Calculated properties

We ran HSE06 on Pb3SiO8 in P3221 and found that its computed band gap is 0.2 eV.
When Tb2GeCl2 in P-3m1 is calculated with r²SCAN+D4, the density is 5.74 g/cm³ and the energy above competing phases is -38 meV/atom.
When Bi3SbS6 in R3m is calculated with HSE06+D3, the net moment is 0.0 μB per atom.
When ScNbN2 in P63/mmc is calculated with r²SCANh, the net moment is 0.0 μB per atom.
When the (103) surface of MnCoAl in I4mm is calculated with r²SCAN, the surface energy is 2.0 J/m².
We ran DD-r²SCANH with spin-orbit coupling on Li3BiSiO5 in Pna21 and found that its excess of the least direct gap over the band gap by DD-r2SCANH is 0.00 eV.
When the (110) surface of TiTa2B2 in P4/mbm is calculated with r²SCAN, the surface energy is 3.3 J/m².
We ran r²SCAN on the (110) surface of Y3GaO6 in Cmc21 and found that its semilocal electron affinity is 1.17 eV and its semilocal ionisation energy is 5.59 eV.
When P_Te in ordered Mg0.75Hg0.25Te in P-43m is calculated with the study of a defect (r²SCAN+rVV10, along one configuration coordinate), the width of the defect's emission band at half its height, at 300 K is 0.32 eV and the defect's Huang-Rhys factor is 11.1.
When the (10-2) surface of Ag5Au4Zn2 in P2/m is calculated with r²SCAN, the surface energy is 0.9 J/m².
When NiV2Se4 in P-3m1 is calculated with r²SCAN+rVV10, the volume is 18 Å³ per atom. In the lab, NiV2Se4 (C2/m) shows a volume of 17.41 Å³/atom (diffraction).
We ran r²SCAN+rVV10 on Ho3CrO6 in R-3 and found that its density is 8.15 g/cm³ and its energy above competing phases is 34 meV/atom.
When Cu in dilute solid solution in ScHf5N5 in C2/m is calculated with r²SCAN, the heat of solution of Cu is 2.49 eV, the heat of solution of Cu at saturation is 2.70 eV, the change of volume by one atom of Cu is -2.1 Å³ and the excess of the heat at saturation over that from the element is 0.21 eV.
When inverse spinel Zn2SnO4 in Imma is calculated with G0W0 with the Bethe-Salpeter equation (from r²SCAN), the computed optical gap by G0W0 and the Bethe-Salpeter equation is 3.03 eV, the energy of the lowest direct exciton by G0W0 and the Bethe-Salpeter equation is 3.06 eV and the computed binding energy of the exciton that the optical gap counts is 0.20 eV.
When CsSbTeO6 in Imma is calculated with HSE06, the computed band gap is 2.7 eV.
When Zr2Ni6Cu in C2/m is calculated with r²SCAN, the density is 8.64 g/cm³, the energy above competing phases is 29 meV/atom, the cohesive energy is 5.16 eV/atom and the states at Fermi level is 0.69 per eV per atom.